Calculations on Ti5MoCu4 (P4/mmm) with MACE-MPA-0 (machine-learned potential) yield a volume of 14.8 Å³/atom.
With DFT (PBEsol), we obtain for IrTi7 (P2/m) a volume of 15.9 Å³/atom.
With DFT-LDA, we obtain for Au5In (P-62m) a volume of 17.2 Å³/atom.
Calculations on Zr2TiSn2Se10 (P3m1) ([1-100] axis strained uniaxially by -0.8%) with r2SCAN+D3(BJ) yield a volume of 25.0 Å³/atom.
With DFT (r2SCAN), we obtain for Hf2ZrTiO8 (C2/m) a volume of 12.0 Å³/atom.
With r2SCAN+rVV10, we obtain for HfSnSe4 (Imm2) a volume of 26.2 Å³/atom.
Calculations on NiGe2 (nickel digermanide) (Cmce) with DFT (PBEsol) yield a volume of 14.7 Å³/atom.
With DFT (r2SCAN), we obtain for Nb4VRh5 (P4/mmm) ((001) in-plane biaxial strain of -0.75%) a volume of 15.1 Å³/atom.
Calculations on Ga2Al4P5As (P3m1) with DFT (PBEsol) yield a volume of 20.7 Å³/atom.
Calculations on La4Cu4As3P (Imm2) (at a pressure of 3 GPa) with DFT (PBEsol) yield a volume of 19.8 Å³/atom.
With SevenNet-l3i5 (machine-learned potential), we obtain for MnAu2Ag6 (P-1) (-1% uniaxial strain along [100]) a volume of 17.8 Å³/atom.
When unstrained TaSi2 (P6422) is measured, the volume is 14.47 Å³/atom (diffraction). Calculations on C40 TaSi2 (P6422) (+2% uniaxial strain along [11-20]) with MACE-MPA-0 (machine-learned potential) yield a volume of 14.6 Å³/atom.